rhombohedral Sr2CrRuO6 (R-3, No. 148); DFT-PBE; largest atomic moment 1.86 μB; magnetisation 0.00 T
tetragonal Tc4N3 (I4/mmm, No. 139); DFT (r2SCAN); largest atomic moment 0.73 μB; magnetisation 0.00 T; size of the spin polarisation at Fermi level 0.0 %; lead of parallel spins over the best other order -26 meV per magnetic atom
K4VBr6 (Im-3m); r²SCAN+U+rVV10; largest atomic moment 2.60 μB; magnetisation 0.00 T; lead of parallel spins over the best other order -1 meV per magnetic atom
BaCoS2 (Cmcm); DFT (r2SCAN); largest atomic moment 2.17 μB; magnetisation 0.00 T; lead of parallel spins over the best other order -207 meV per magnetic atom [lab value: BaCoS2 (P4/nmm): ordered moment = 3 μB (for Co, roughly, by neutron diffraction, on a powder)]